First-principles data

According to DFT (r2SCAN), Cs$_4$SrPb$_3$F$_{12}$ (Im$\bar{3}$m) has a distance to the next valence band of 1.41 eV.

At the r2SCAN+U level, Bi25FeO40 (P23) shows an other spins edge below the valence band top of 0.07 eV and an other spins edge above the conduction band bottom of 0.00 eV.

When Fe3Pt (Pm-3m) is measured, the volume is 14.49 Å³/atom (diffraction). At the DFT (r2SCAN) level, Fe3Pt (I4/mmm) shows a volume of 13.1 Å³/atom.

At the DFT (r2SCAN) level, La$_2$Pd$_8$As (Amm2) shows a reflectance (450 nm) of 54 %, a reflectance (550 nm) of 58 %, a reflectance (633 nm) of 59 % and a reflectance (650 nm) of 59 %.

According to DFT (r2SCAN), Pd3SnSb2 (P21/m) has a unscreened plasma energy of free electrons of 4.72 eV, a least unscreened plasma energy over polarisations of 3.60 eV, a lowest plasmon of 14.70 eV, a plasmonic quality −ε1/ε2 at 633 nm of 0.49, a sunlight absorbed by an opaque piece of 34 % and a daylight through a 10 nm film of 25 %.

At the r2SCAN+rVV10 level, C$_4$H$_{16}$Cl$_6$N$_2$Sn (Pnnm) shows a mean Bader charge (N) of -1.10 e, a mean Bader charge (H) of 0.17 e, a mean Bader charge (Sn) of 2.14 e, a mean Bader charge (C) of 0.27 e and a mean Bader charge (Cl) of -0.64 e.

According to DFT (r2SCAN), KRu(SO$_4$)$_2$ (C2/m) has a volume of 13.7 Å³/atom.

According to DFT (r2SCAN), Na$_3$Mn$_2$ZrSe$_6$ (C2/m) has a site moments (Mn) of 4.22 μB and a site moments (Zr) of 0.06 μB.

According to hybrid DFT (HSE06), La3CdAlS7 (P63) has a calculated least direct gap of 3.43 eV and a calculated band gap with spin-orbit coupling of 3.33 eV.

According to DFT (r2SCAN), HfZrP$_2$ (P$\bar{3}$m1) has a quadrupole coupling size (Zr) of 13.0 MHz and a highest NQR line (Zr) of 3.91 MHz.

At the DFT (r2SCAN) level, Pd5Sb2Se2 (C2/m) shows a reflectance (450 nm) of 56 %, a reflectance (550 nm) of 62 %, a reflectance (633 nm) of 64 % and a reflectance (650 nm) of 65 %.

At the r2SCAN+rVV10 level, C$_{29}$H$_{29}$NO$_8$S$_2$ (P1) shows a mean Bader charge (C) of 0.12 e, a mean Bader charge (H) of 0.07 e, a mean Bader charge (O) of -1.29 e, a mean Bader charge (N) of -1.37 e and a mean Bader charge (S) of 3.18 e.

At the DFT (r2SCAN) level, Mg$_6$RuZn$_{12}$ (R$\bar{3}$) shows a field gradient Vzz (Mg) of -1.62 ×10²¹ V/m², a field gradient's asymmetry (Mg) of 0.54, a quadrupole coupling size (Mg) of 7.82 MHz, a highest NQR line (Mg) of 2.23 MHz, a field gradient Vzz (Ru) of -4.78 ×10²¹ V/m² and a field gradient's asymmetry (Ru) of 0.00.

At the DFT (r2SCAN) level, SrCd2Ga2 (I4/mmm) shows a nearest neighbours (Ga–Ga) of 2.48 Å, a nearest neighbours (Cd–Ga) of 2.78 Å and a nearest neighbours (Sr–Ga) of 3.44 Å.

At the DFT (r2SCAN) level, Ba$_2$Pt$_4$AuSn$_3$ (P$\bar{4}$m2) shows a volume of 24.0 Å³/atom.

According to DFT (r2SCAN), Zr6ZnGa2 (P-62m) has a states at the Fermi level per eV per atom of its element (Zr 4d) of 1.26, a states at the Fermi level per eV per atom of its element (Zn 3d) of 0.031, a states at the Fermi level per eV per atom of its element (Ga 4s) of 0.016 and a states at the Fermi level per eV per atom of its element (Ga 4p) of 0.38.

At the r2SCAN+rVV10 level, AsP$_3$ (Cm) shows an elastic constant (C46) of -4.4 GPa.

According to r2SCAN+rVV10 shifted to the HSE06 gap, RbK3Na2As2 (P3m1) has a refractive index at long wavelengths of 2.55, an electronic permittivity of 6.50, a refractive index at 589 nm of 3.15, a birefringence at long wavelengths of 0.048, a birefringence at 589 nm of 0.035 and an onset of direct absorption at 1 per μm of 0.98 eV.

According to r2SCAN+U, Zn$_2$MnO$_3$ (Cc) has an electron mass (normal to the bc plane) of 0.24 m_e, an electron mass (along b) of 0.24 m_e and an electron mass (along c) of 0.25 m_e.

According to r2SCAN+rVV10, Pb$_3$S$_2$Cl$_2$ (C2/m) has a calculated band gap of 1.82 eV.

According to r2SCAN+rVV10, Eu$_2$SI$_2$ (R$\bar{3}$m) has a sizes of spin moments (with spin-orbit coupling, Eu) of 6.81 μB and a net spin moment (with spin-orbit coupling) of 13.96 μB per formula unit.

According to r2SCAN+rVV10, C10H8F3NO (P-1) has an energy above hull of 288 meV/atom, a cohesive energy of 5.03 eV/atom and a density of 1.67 g/cm³.

At the DFT (r2SCAN) level, Sr$_3$Rh$_2$Zn$_9$ (Immm) shows a colour CIELAB (L*) of 83, a colour CIELAB (a*) of -1, a colour CIELAB (b*) of 9 and a colour CIELAB (C*) of 9.

At the r2SCAN+rVV10 level, Cs$_2$LiPuI$_6$ (C2/m) shows a formation energy of -1.59 eV/atom.